When CH7Ga3O (P-1) is calculated with rVV10, the cell volume per atom is 14 A^3/atom. We ran PBEsol on Ba2Au4GaGe3 (P-4m2) and found that its cell volume per atom is 22 A^3/atom. We ran HSE03 on Pd5PtC2 (C2) and found that its cell volume per atom is 13 A^3/atom. We ran PET-MAD-S 1.6 (machine-learned potential) on NbSn (I4/mmm) and found that its cell volume per atom is 23 A^3/atom. We ran r2SCAN on In4GaSb5 (R-3m) and found that its cell volume per atom is 27 A^3/atom. When fluoroperovskite TlCaF3 is calculated with MS1, the cell volume per atom is 18 A^3/atom. We ran PET-MAD-S 1.6 (machine-learned potential) on GeSc2S2Te2 (Imm2) and found that its cell volume per atom is 25 A^3/atom. We ran PET-OMat-S (machine-learned potential) on LuPt5 (P6/mmm) and found that its cell volume per atom is 18 A^3/atom. When NiCu7 (I4/mmm) is calculated with EAM (force field), the cell volume per atom is 12 A^3/atom. We ran PBEsol on Ta4VFe5 (P4/mmm) and found that its cell volume per atom is 13 A^3/atom. We ran HSE06 on NaAgTa2N4 (C2) (I-4 order) and found that its cell volume per atom is 15 A^3/atom. When C15 ZrCo2 (Fd-3m) (+0.5% biaxial strain in the (001) plane) is calculated with r2SCAN-L, the cell volume per atom is 14 A^3/atom. In the lab, unstrained ZrCo2 (Fd-3m) shows a volume of 13.89 Å³/atom (diffraction). We ran PBEsol on MgHfRh4Zn2 (P4/mmm) (P4/mmm order with 100% unlike pairs) and found that its cell volume per atom is 14 A^3/atom. We ran r2SCAN on Pb7SiC4 (P3m1) and found that its cell volume per atom is 25 A^3/atom. When AgBi2F8 (C2/m) (at 5 GPa) is calculated with r2SCAN, the cell volume per atom is 13 A^3/atom. We ran MACE-MPA-0 (machine-learned potential) on MnFe2MgN (P4/mmm) and found that its cell volume per atom is 12 A^3/atom.